First-principles data

With hybrid DFT (HSE06), we obtain for SnGeSeTe (space group Pm, no. 6) a calculated minimum vertical band gap of 1.055 eV.
When MgZnO2 (alloy, P63mc) is measured, the band gap is 4.5 eV (film). With GW (G0W0 from PBE), we obtain for MgZnO₂ (space group P3m1, no. 156) ((0001) plane strained biaxially by +3%, remaining dimensions unchanged) a calculated minimum vertical band gap of 3.165 eV.
Calculations on Ag2Al2SeS3 (space group C2) (-1.5% biaxial strain in the (001) plane) with GLLB-SC yield a calculated minimum vertical band gap of 3.431 eV.
Calculations on zinc-blende SiGe (space group F4̄3m, no. 216) with DFT (PBEsol) yield a calculated minimum vertical band gap of 1.636 eV.
With GW (G0W0 from PBE), we obtain for Ga₃AlP₄ (space group P3m1, no. 156) a calculated minimum vertical band gap of 2.171 eV.
Calculations on Mg2LaTaO6 (space group R-3) with HSE06@PBE yield a calculated minimum vertical band gap of 6.132 eV.
Calculations on AgReS₄ (space group Fd3̄m, no. 227) with PBE0@PBE yield a calculated minimum vertical band gap of 2.701 eV.
In experiments on unstrained Si3N4 (Fd-3m), the band gap is 5.05 eV. With HSE06@PBE, we obtain for γ-Si₃N₄ ((001) plane strained biaxially by +1%, remaining dimensions unchanged) a calculated minimum vertical band gap of 4.509 eV.
Experimentally, unstrained MgNb2O6 (Pbcn) has an optical gap of 4.2 eV (single crystal, 15 K, optical absorption edge). Calculations on MgNb2O6 (space group P-421m) (+2.25% uniaxial strain along [110]) with DFT (PBE) yield a calculated minimum vertical band gap of 2.585 eV.
With PBE0@PBE, we obtain for K₂Ca₂AsP (space group P4mm, no. 99) a calculated minimum vertical band gap of 2.919 eV.
With optB88-vdW, we obtain for Cd₄SeTe₃ (space group R3m, no. 160) a calculated minimum vertical band gap of 0.208 eV.
With SCAN, we obtain for Ba₂ZrTiO₆ (space group P4mm, no. 99) a calculated minimum vertical band gap of 2.942 eV.
With DFT (PBEsol), we obtain for Ba3ZrPb2O9 (space group P-3m1) a calculated minimum vertical band gap of 1.062 eV.
Calculations on MgLa₂O₄ (space group I4/mmm, no. 139) (uniaxial strain ∥ [110]: +1.6%) with r²SCAN+rVV10 yield a calculated minimum vertical band gap of 2.944 eV.
Calculations on cubic double perovskite Cs₂NaBiF₆ with DFT (PBEsol) yield a calculated minimum vertical band gap of 5.020 eV.
Measurements on GaAs0.5Sb0.5 (alloy, F-43m) find a band gap of 0.81 eV. With hybrid DFT (HSE06), we obtain for Ga₂SbAs (space group F4̄3m, no. 216) a calculated minimum vertical band gap of 0.169 eV.
When unstrained TiO2 (rutile, P42/mnm) is measured, the smallest direct gap is 3.2 eV. Calculations on rutile TiO₂ (ε_biax = -0.75% in the (001) plane) with DFT (PBEsol) yield a calculated minimum vertical band gap of 1.852 eV.
Measurements on Al0.5In0.5N (alloy, wurtzite, P63mc) find an optical gap of 2.56 eV (film, sputtered on sapphire, degenerate n-type 10^20-10^21 cm-3, Burstein-Moss shifted). Calculations on InAlN₂ (space group P3m1, no. 156) with hybrid DFT (HSE06) yield a calculated minimum vertical band gap of 2.091 eV.
Calculations on Sc₂HfGeO₇ (space group Cm, no. 8) (at 5 GPa) with DFT (PBE) yield a calculated minimum vertical band gap of 2.401 eV.
With GLLB-SC, we obtain for Zn₂SSe (space group P3m1, no. 156) ((0001) plane strained biaxially by -3.6%, remaining dimensions unchanged) a calculated minimum vertical band gap of 2.631 eV.
Experimentally, In0.5Ga0.5N (alloy, wurtzite, P63mc) has a band gap of 1.75 eV (film, 295 K, optical absorption). With PBE+D4, we obtain for InGaN₂ (space group P4̄m2, no. 115) ((001) plane strained biaxially by +1%, remaining dimensions unchanged) a calculated minimum vertical band gap of 0.235 eV.
Calculations on Ag₄ClI₃ (space group P3m1, no. 156) (uniaxial strain ∥ [112̄0]: +1%) with PBE0@PBE yield a calculated minimum vertical band gap of 2.830 eV.
As measured, Al0.5In0.5P (alloy, F-43m) has a smallest direct gap of 2.69 eV (film, 5 K). Calculations on InAlP₂ (space group Cm, no. 8) with DFT (PBEsol) yield a calculated minimum vertical band gap of 1.617 eV.
With HSEsol, we obtain for CdZnS₂ (space group P4̄m2, no. 115) (at 1.5 GPa) a calculated minimum vertical band gap of 2.531 eV.
Calculations on W₂Mo₂SSe₇ (space group Pm, no. 6) ((001) plane strained biaxially by +4.5%, remaining dimensions unchanged) with r²SCAN+D3(BJ) yield a calculated minimum vertical band gap of 0.978 eV.
With HSE06@PBE, we obtain for ZnPbO₂ (space group P4mm, no. 99) (uniaxial strain ∥ [110]: +1.6%) a calculated minimum vertical band gap of 3.028 eV.
Calculations on ilmenite-type NaBiO₃ (at 6 GPa) with SCAN yield a calculated minimum vertical band gap of 1.700 eV.
Calculations on Cs₄HfSnCl₁₂ (space group R3̄m, no. 166) (ε_biax = -1.5% in the (101̄0) plane) with HSE06@PBE yield a calculated minimum vertical band gap of 4.299 eV.
Calculations on MgGeO₂ (space group P4mm, no. 99) (at 3 GPa) with HSE06@PBE yield a calculated minimum vertical band gap of 2.397 eV.
Calculations on a freestanding sheet of Bi₂Te₃ with DFT (PBE) yield a calculated minimum vertical band gap of 1.222 eV.
With HSE06@PBE, we obtain for MgZnSe₂ (space group P4̄m2, no. 115) a calculated minimum vertical band gap of 2.819 eV.
Calculations on BaCdMoWO₈ (space group I4̄, no. 82) with DFT (r2SCAN) yield a calculated minimum vertical band gap of 3.192 eV.